First-principles data

At the PBE level, Sn$_4$Pt (space group No. 68) shows an atomic volume of 24.8 Å³ per atom. In experiments on it, the volume is 23.39 Å³/atom (diffraction).
At the r²SCAN level, SnPb$_4$Ge (space group No. 123) shows an atomic volume of 32.5 Å³ per atom.
At the PET-OMat-S (machine-learned potential) level, the NbTa$_2$C$_3$(100) surface (space group No. 12) (film 6.7 angstroms in thickness) shows a surface formation energy of 1.24 J m-2.
According to PET-MAD-S 1.6 (machine-learned potential), BeNaRbF$_4$ (space group No. 173) has an atomic volume of 16.1 Å³ per atom.
At the HSE06@PBE level, the ZnCdS$_2$(11$\bar{2}$0) surface (space group No. 160) (film 5.9 angstroms in thickness) shows an ionization energy of 6.68 eV.
According to LDA, I substituting for Te (site 3 of 7) in GeSc2Sb2Te7 (space group P3m1) (1 in 21) (remark: doubtful: it includes the strain energy of another functional's geometry) has a ΔE$_{sub}$ of -0.57 eV.
According to MACE-MPA-0+D3(BJ) (machine-learned potential), a neutral missing O atom (next to 1 Ge, 1 Si and 1 Sn) in SnGeSi$_2$O$_8$ (space group No. 35) (24-atom cell, μ$_i$ = μ$_i$(pure element)) has a formation enthalpy of 5.19 eV.
At the PBEsol level, Nb$_2$LuYO$_8$ (space group No. 1) (remark: doubtful: it includes the strain energy of another functional's geometry) shows an E$_{mix}$ (ref. YNbO$_4$ and LuNbO$_4$, both P21) of 0.768 meV/atom.